Q: What does r2SCAN give for C1 Si6 Sn1 [P-42m, #111] ((001) plane strained biaxially by -2.4%)?
A: The cell parameter a is 5.213 angstrom, the c is 5.337 angstrom, the density is 3.426 g/cm^3, the average nearest-neighbor distance is 2.146 angstrom, the minimum first-shell coordination distance d_min of Sn is 2.464 angstrom and the maximum distance from Sn to its first-shell neighbors is 2.464 angstrom.

Q: What does PBEsol give for Au2 S1 Se2 Sn1 [Cmc2_1, #36]?
A: The m_e* is 0.40 m_0.

Q: What does PBEsol give for tantalum aluminum boride (TaAlB4) [P6/mmm, #191]?
A: The C33 is 435.2 GPa, the C44 is 106.3 GPa, the Voigt-Reuss-Hill Poisson ratio ν_VRH is 0.186, the longitudinal wave speed c_L in a polycrystal is 7.732 km/s, the polycrystalline shear wave velocity is 4.803 km/s and the θ_D from elastic constants is 764.2 K.

Q: What does MS-PBEl give for cesium zinc fluoride (Cs2ZnF5) [P4/mmm, #123] ((001) plane strained biaxially by +1%)?
A: The strain energy is 0.032 meV atom⁻¹ and the mean in-plane stress (negative in compression) is 0.239 GPa.

Q: What does LDA give for LaZrNi4Ga2 [P-6m2]?
A: The volume per atom is 15.3 Å3/atom.

Task: estimate the r2SCAN result for Cd1 Na1 O4 P1 [I-4, #82] ((100) plane strained biaxially by +3%).
Answer: ε_s 5.7

Task: estimate the HSE06 result for PtAu4 [I4/m] (+1.5% biaxial strain in the (100) plane, other dimensions held).
Answer: density of states within about 0.2 eV of the Fermi energy 0.269 states/eV per atom, strain energy 8.092 meV atom⁻¹ and mean in-plane stress (negative in compression) 4.795 GPa

Task: estimate the B3LYP+SOC result for ordered CdS0.5Se0.5 [I-42d, #122].
Answer: calculated minimum direct band gap 1.768 eV

Task: estimate the r2SCAN result for V5Au intermetallic [Cmmm, #65] (remark: without LO-TO splitting).
Answer: highest phonon wavenumber at q = 0 (without LO–TO splitting) 295 1/cm

Task: estimate the HSE06 result for zinc titanium nitride (ZnTiN2) [I-42d, #122] (+4.5% biaxial strain in (001), no Poisson relaxation).
Answer: calculated bandgap 2.87 eV

Q: What does LDA (VWN) give for Co3Si [Pm-3m] (+1.5% biaxial strain in the (111) plane, other dimensions held)?
A: The net magnetic moment μ is 0.63 Bohr magnetons per atom.

Q: What does GW (G0W0@PBEsol) give for Sc3GaAl2N6 [P3m1]?
A: The calculated minimum direct band gap is 4.326 eV.

Task: estimate the PET-OMAD-S (machine-learned potential) result for Pd.
Answer: bulk modulus K 206 GPa
Experiment gives Pd (Fm-3m) a bulk modulus of 180 GPa (fcc).

Task: estimate the optPBE-vdW result for Nb3Pd [Pm-3n] (on the lattice of V3Pd).
Answer: frequency of the lowest Γ-point optical mode (negative values denote imaginary frequencies) 101.0 1/cm

Q: What does r2SCAN give for In2SiGeO6 [P31m]?
A: The average ε_∞ is 3.615, the polarization-averaged long-wavelength refractive index is 1.901 and the n_e − n_o is 0.046.

Q: What does r2SCAN+rVV10 give for Ge3 Sb2 Se1 Te5 [R3m, #160]?
A: The volume per atom is 28.7 Å3/atom.

Task: estimate the PBEsol result for yttrium nickel tin silicide (Y2Ni4SnSi3) [Amm2, #38].
Answer: frequency of the lowest Γ-point optical mode (negative values denote imaginary frequencies) 91.66 1/cm

Q: What does GW (G0W0@r2SCAN) give for BSe [R-3m] (+0.8% biaxial strain in the (0001) plane)?
A: The calculated minimum direct band gap is 4.173 eV.

Task: estimate the SCAN+rVV10 result for Si2SeS3 [P21].
Answer: calculated bandgap 3.15 eV

Q: What does LDA give for cubic Cs2AgBiCl6 (-2.4% biaxial strain in (001), no Poisson relaxation)?
A: The strain energy is 12.62 meV atom⁻¹ and the mean in-plane stress (negative in compression) is -2.684 GPa.

Task: estimate the r2SCAN+SOC result for Ti2MoAl2 intermetallic [C2/m, #12].
Answer: volume per atom 15.9 Å3/atom

Q: What does DD-r2SCANH give for CdZn3Se4 [R3m] (at 3 GPa)?
A: The calculated minimum direct band gap is 2.427 eV.
Measurements on CdZn3Se4 (alloy, F-43m) find a band gap of 2.46 eV (film, 15 K, photoluminescence).

Task: estimate the LDA result for zinc aluminum telluride (ZnAl2Te4) [P-42m, #111].
Answer: ΔH_f -0.41 eV per atom

Task: estimate the r2SCAN result for MgCdSeS [Cc].
Answer: ΔH_f -1.18 eV per atom

Q: What does r2SCAN give for Li5HF4 [R-3m] (+1% biaxial strain in the (0001) plane)?
A: The ε_s is 9.6.

Task: estimate the PBEsol result for scandium silicide (Sc3Si) [Pm-3m, #221].
Answer: ΔH_f -0.41 eV per atom

Q: What does BEEF-vdW give for CuSc3As2Te2 [P-4m2]?
A: The volume per atom is 30.3 Å3/atom.

Task: estimate the r2SCAN+SOC result for Al2 As3 In6 Sb5 [Cm, #8].
Answer: volume per atom 31.0 Å3/atom

Task: estimate the DD-RSH-CAM result for ordered Ga0.5Al0.5N [R-3m, #166] (under an applied pressure of 12 GPa).
Answer: calculated minimum direct band gap 5.351 eV

Q: What does RPA@r2SCAN give for SrOsRuO6 [P312]?
A: The excess enthalpy over a mechanical mixture of P-31m SrRu2O6 and P-31m SrOs2O6 is -39.02 meV atom⁻¹.

Q: What does SCAN give for Ge1 S1 Se1 Sn1 [R3m, #160]?
A: The calculated bandgap is 0.42 eV.

Q: What does HISS give for Mo2W5 intermetallic [R-3m, #166]?
A: The density of states within about 0.2 eV of the Fermi energy is 0.300 states/eV per atom.